Calculated properties

Bi₄S₃Te₃ (R3m), +1% isotropic strain within the (0001) plane | PBE+D3(BJ) | energy difference ΔE with respect to the unstrained lattice: 1.410 meV/atom | mean in-plane stress (negative in compression): 0.779 GPa
gadolinium hexaboride (Pm3̄m) | WC | maximum spin magnetic moment on a single atom: 7.014 Bohr magnetons; vs experiment: ordered moment = 6.9 μB (for Gd, neutron diffraction)
YLuTa2O8 (P2) | HSE06@PBE | calculated direct gap Eg,dir: 6.376 eV
Al₇CuRu₈ (I4/mmm) | BLYP | average DOS within approximately ±0.4 eV of the Fermi level: 0.836 states/eV per atom